Computed values

compound & symmetry & system & theory & remark & highest Γ-point phonon frequency [1/cm] & experiment \\
\hline
BaSrHfS4 & P2_1/m & - & MACE-MPA-0 (machine-learned potential) & without LO-TO splitting & 392 & - \\
PdCu2 & C2/m & - & PET-OMat-S (machine-learned potential) & without LO-TO splitting & 234 & - \\
SrLaCuGa & F-43m & - & PBEsol & without LO-TO splitting & 140 & - \\
AgSbO2 & C2/c & on the lattice of NaSbO2 & r2SCAN+D4 & without LO-TO splitting & 599 & - \\
Cd2Zn2Se3Te & Pm & - & PBEsol & without LO-TO splitting & 209 & - \\
beta-MoB & Cmcm & +1% biaxial strain in the (010) plane & r2SCAN & without LO-TO splitting & 664 & - \\
Sn3Pb3S2Se4 & C2 & +1% biaxial strain in the (010) plane & N12 & without LO-TO splitting & 180 & - \\
CsSiS3 & P-1 & +0.75% uniaxial strain along [100] & r2SCAN & without LO-TO splitting & 558 & - \\
Cs2SrMnBr6 & P-3m1 & - & r2SCAN & without LO-TO splitting & 200 & - \\
MgPt6Ga & P4/mmm & - & HSE06 & without LO-TO splitting & 291 & - \\
dolomite-type BaB2TiO6 & R-3 & - & r2SCAN & without LO-TO splitting & 1233 & - \\
famatinite Cu3SbS4 & I-42m & +0.8% biaxial strain in the (100) plane & PET-MAD-S 1.6 (machine-learned potential) & without LO-TO splitting & 314 & Cu3SbS4 (I-42m): highest zone-centre phonon = 340 cm⁻¹ (nanostructure, micro-Raman) \\